compound & space group & case & theory & remark & ω$_{max}$(Γ) [cm⁻¹] & lab value \\
\hline
zinc-blende aluminium arsenide & F$\bar{4}$3m & -3% uniaxial strain along [111] & PBE & without LO-TO splitting & 358 & unstrained AlAs (zinc blende, F-43m): highest zone-centre phonon 363 cm⁻¹ (Raman) \\
TiSiN$_2$O & Cc & +2.4% biaxial strain in the (001) plane, other dimensions held & MACE-MPA-0+D3(BJ) (machine-learned potential) & doubtful: it relaxed to a cell whose proportions differ from the given one's by over 8%; without LO-TO splitting & 847 & - \\
SrHfP$_2$ & R$\bar{3}$m & at 2 GPa & revPBE & without LO-TO splitting & 327 & - \\
GeSiO$_4$ & F$\bar{4}$3m & - & SevenNet-l3i5 (machine-learned potential) & without LO-TO splitting & 1111 & - \\
MgCdZnO3 & P3m1 & - & revPBE & without LO-TO splitting & 566 & - \\
GaNiO$_3$ & R$\bar{3}$ & - & PET-OMat-S (machine-learned potential) & not the ground state; without LO-TO splitting & 600 & - \\
fluorite hafnium dioxide & - & - & PET-OMat-S (machine-learned potential) & without LO-TO splitting & 569 & HfO2 (monoclinic, P21/c): highest zone-centre phonon 774 cm⁻¹ (highest Raman-active mode, Raman spectroscopy) \\
indium(III) antimonide & Pa$\bar{3}$ & - & revPBE & without LO-TO splitting & 155 & InSb (zincblende, F-43m): highest zone-centre phonon 179.6 cm⁻¹ (300 K, polarized micro-Raman) \\
La$_2$PdAuSi$_4$ & Amm2 & - & MACE-MPA-0 (machine-learned potential) & without LO-TO splitting & 336 & - \\
hafnium silicon telluride & - & two-dimensional crystal & SevenNet-0 (machine-learned potential) & without LO-TO splitting & 278 & - \\
MnFe & P4/mmm & +2.4% uniaxial strain along [001] & MACE-MPA-0 (machine-learned potential) & without LO-TO splitting & 129 & - \\
LuLaCrGa$_6$ & F$\bar{4}$3m & - & PET-OMat-S (machine-learned potential) & without LO-TO splitting & 251 & - \\